Simulation summary

crystal & symmetry & system & method & remark & result & experiment \\
\hline
O3 Y2 & R-3c, No. 167 & - & r2SCAN & - & high-frequency dielectric constant 3.86; ionic dielectric constant 11.1; refr. index 1.97; birefringence Δn 0.052; below-gap reflectance 0.106; electronic contribution to the polarizability 8.49 Å³ per formula unit & O3 Y2 (Ia-3): electronic permittivity 3.72 (square of refractive index), refractive index 1.92 (mean index) \\
alpha-MnO(OH) & - & - & r2SCAN+U & without LO-TO splitting & highest-frequency Γ mode without LO–TO splitting 2892 1/cm & MnO(OH) (gamma-MnO(OH), P21/c): highest zone-centre phonon 2650 cm⁻¹ (powder, FTIR) \\
H1 Rb1 Se1 & P21/m, No. 11 & - & r2SCAN+rVV10 & - & highest lattice vibrational frequency 2357 1/cm; ⟨ωph⟩ 380 1/cm; θD (from mean phonon frequency) 728 K; widest phononic band gap 1972 1/cm; zero-point energy (ZPE) 70.6 meV per atom; cv at 298 K 0.381 J/g·K & - \\
Ag1 Nb1 Rb2 S4 & Fddd, No. 70 & free holes & HSE06 + SOC & - & Seebeck coefficient (1e+18 cm⁻³ doping, 900 K) 775 uV/K; Seebeck coefficient (1e+19 cm⁻³ doping, 900 K) 576 uV/K; Seebeck coefficient (1e+20 cm⁻³ doping, 900 K) 379 uV/K; Seebeck coefficient (1e+21 cm⁻³ doping, 900 K) 188 uV/K & - \\
Cu1 N4 Na2 O12 & P21/c, No. 14 & - & r2SCAN & - & root mean square displacement (RMSD) of Na along the crystallographic a axis at 298 K 0.153 Å; rms displacement u_rms of Na along [010] at T = 298 K 0.159 Å; √⟨u_c²⟩ of Na at 298 K 0.183 Å; root mean square displacement (RMSD) of Cu along the crystallographic a axis at 298 K 0.142 Å; rms displacement u_rms of Cu along [010] at T = 298 K 0.128 Å; √⟨u_c²⟩ of Cu at 298 K 0.122 Å & - \\
Suzuki phase Na6MnCl8 & - & - & r2SCAN+U & - & average phonon frequency of the Na atoms 156 1/cm; average phonon frequency of the Mn atoms 147 1/cm; average phonon frequency of the Cl atoms 148 1/cm & - \\
SrAuAl6 & P4/mmm & - & r2SCAN & - & ωp (E ∥ a) 4.6 eV; Drude plasma energy ħω_p in the c direction 4.0 eV & - \\
Cs3NaCr2O8 & P-3m1 & - & r2SCAN & - & √⟨u_c²⟩ of O at 298 K 0.183 Å; root mean square atomic displacement (O, ⊥ c, 298 K) 0.176 Å & - \\
O6 Sn1 Sr1 Te1 & P312, No. 149 & at 600 kelvin & r2SCAN & - & a-axis phonon thermal conductivity κph 4.8 W m-1 K-1; phonon thermal conductivity along b 4.8 W m-1 K-1; lattice part of the thermal conductivity along c 2.2 W m-1 K-1 & - \\
Cu1 Lu1 O2 & P63/mmc, No. 194 & at 300 kelvin & r2SCAN & - & frequency below which phonons contribute 50% of κL 46 1/cm; frequency below which phonons contribute 90% of κL 119 1/cm & - \\
Ba3SrNb2O9 & P-3m1 & - & r2SCAN & - & B 93 GPa & - \\
CrB-type ZrAl & Cmcm, No. 63 & - & r2SCAN & - & ρ(300 K) 29.0 μΩ·cm & resistivity 105 μΩ cm (293 K) \\
SrC2O4·H2O & P-1, No. 2 & - & r2SCAN & - & isotropic average of the electronic dielectric tensor 2.37 & - \\
Mo1 Te2 & P-6m2, No. 187 & free holes & HSE06 + SOC & - & Seebeck coefficient (1e+18 cm⁻³ doping, 600 K) 639 uV/K; Seebeck coefficient (1e+19 cm⁻³ doping, 600 K) 441 uV/K; Seebeck coefficient (1e+20 cm⁻³ doping, 600 K) 250 uV/K; Seebeck coefficient (1e+21 cm⁻³ doping, 600 K) 95 uV/K & - \\
Ca3 Na1 O6 Ru1 & R-3c, No. 167 & - & r2SCAN & - & volume per atom 12.4 Å³ per atom & - \\
B2 Fe1 O4 & P-1, No. 2 & - & r2SCAN+U & - & root mean square displacement (RMSD) of O along the crystallographic a axis at 298 K 0.062 Å; rms displacement u_rms of O along [010] at T = 298 K 0.067 Å; √⟨u_c²⟩ of O at 298 K 0.067 Å & - \\
Cu3Au-type MnPt3 & - & at 300 kelvin & r2SCAN & - & cubic-to-harmonic force ratio in percent at classical thermal displacements 15; four-phonon percentage of the total scattering rate of heat-carrying phonons 6; percentage contribution of tunneling to thermal conductivity 2 & - \\
LaMgPt4 & F-43m & - & r2SCAN & - & ρ(300 K) 33.0 μΩ·cm & - \\
BSF & P21/m & at 300 K & r2SCAN+rVV10 & - & κ_lat 6.7 W m-1 K-1; isotope-pure lattice thermal conductivity (LTC) 6.9 W m-1 K-1; polycrystalline lattice thermal conductivity (100 nm grain size) 5.5 W m-1 K-1; lattice component of thermal diffusivity 3.5 mm²/s; isochoric heat capacity per unit volume 1.94 MJ/(m³ K); anharmonic linewidth/frequency (heat-capacity-weighted, %) 2.2 & - \\
As2 Mg2 O8 Sr1 & P-1, No. 2 & at 300 kelvin & r2SCAN & - & a-axis κph within one 100 nm crystallite 2.6 W m-1 K-1; lattice thermal conductivity κL of an individual 100 nm crystallite along the b axis 1.7 W m-1 K-1; κL ∥ c (within one 100 nm grain) 1.9 W m-1 K-1 & - \\
MnTa2S6 & C2/m & at 300 K & r2SCAN+rVV10 & - & cubic-to-harmonic force ratio in percent at classical thermal displacements 14; four-phonon percentage of the total scattering rate of heat-carrying phonons 4; percentage contribution of tunneling to thermal conductivity 1 & - \\
Bi3W2SbO12 & P1 & holes & HSE06 + SOC & - & Seebeck coefficient (1e+18 cm⁻³ doping, 600 K) 718 uV/K; Seebeck coefficient (1e+19 cm⁻³ doping, 600 K) 520 uV/K; Seebeck coefficient (1e+20 cm⁻³ doping, 600 K) 321 uV/K; Seebeck coefficient (1e+21 cm⁻³ doping, 600 K) 123 uV/K & - \\
Ca2 N2 Sr1 & P-3m1, No. 164 & free holes & r2SCAN + SOC & - & Seebeck coefficient (1e+18 cm⁻³ doping, 900 K) 823 uV/K; Seebeck coefficient (1e+19 cm⁻³ doping, 900 K) 624 uV/K; Seebeck coefficient (1e+20 cm⁻³ doping, 900 K) 427 uV/K; Seebeck coefficient (1e+21 cm⁻³ doping, 900 K) 235 uV/K & - \\
Sr2Mg3H10 & C2/m & holes & r2SCAN + SOC & - & Seebeck coefficient (1e+18 cm⁻³ doping, 900 K) 732 uV/K; Seebeck coefficient (1e+19 cm⁻³ doping, 900 K) 534 uV/K; Seebeck coefficient (1e+20 cm⁻³ doping, 900 K) 337 uV/K; Seebeck coefficient (1e+21 cm⁻³ doping, 900 K) 147 uV/K & - \\